[PBEsol] GeSi5(100) surface (#119), 7.7 Å film, hydrogen-capped: electron affinity = 3.59 eV
[PBEsol] β-HgS(110) surface (#216), 4.2 Å film: electron affinity = 4.31 eV
[r2SCAN+rVV10] GaSe (P-6m2), sheet, 3 layers: electron affinity = 3.91 eV [lab value: GaSe (phase not stated): electron affinity = 3.35 eV]
[HSE06@PBE] Hf3S4Se2, Zr incorporated on the Hf sublattice (Zr_Hf) (next to 5 S and 1 Se) in a sheet, 1 in 9: electron affinity = 4.61 eV
[AM05] ordered Cd0.2Hg0.8Se(100) surface (#119), 4.4 Å film: electron affinity = 3.98 eV
[AM05] SnSi2Ge3(010) surface (#44), 6.1 Å film, hydrogen-capped: electron affinity = 3.05 eV
[HSE06@PBE] ordered AlTe0.5Se0.5 (#160), two-dimensional structure, 2 layers (remark: doubtful): electron affinity = 3.79 eV
[SCAN] FePTe3, two-dimensional structure: electron affinity = 4.81 eV
[LAK] zinc-blende GaP (F-43m), (110) surface, 11.5 Å film: electron affinity = 4.03 eV [lab value: electron affinity = 3.74 eV ((110) face, photoemission ionisation energy less the band gap)]
[PBE+D3(BJ)] ordered InTe0.5Se0.5 (#8), two-dimensional structure, 1 layer (remark: doubtful): electron affinity = 4.09 eV
[PBE] MnZn4Se5 (R3m), (11-20) surface, 4.1 Å film: electron affinity = 4.13 eV
[PBE0@PBE] wurtzite CdTe(10-10) surface (#186), 7.9 Å film: electron affinity = 3.37 eV [lab value: CdTe (cubic, F-43m): electron affinity = 4.28 eV]